Simulation summary

Within r2SCAN, for the best-conducting or the mean polarisation, Ba2Cd3Sb4 [C222] is found to have an energy of the lowest plasmon for the best-conducting or the mean polarisation of 9.83 eV.
Li2BeF4 [Cmcm] was studied in r2SCAN+rVV10, where its volume equals 8.9 Å³ per atom. As measured, Li2BeF4 (R-3) has a volume of 10.82 Å³/atom (diffraction).
2H-MoSe2 [P63/mmc] was studied in HSE, where its computed band gap equals 1.39 eV. In the lab, MoSe2 (P63/mmc) shows a band gap of 1.1 eV (n-type).
ScBeAs [P63/mmc] was studied in r²SCAN, where its energy of formation equals -0.81 eV per atom.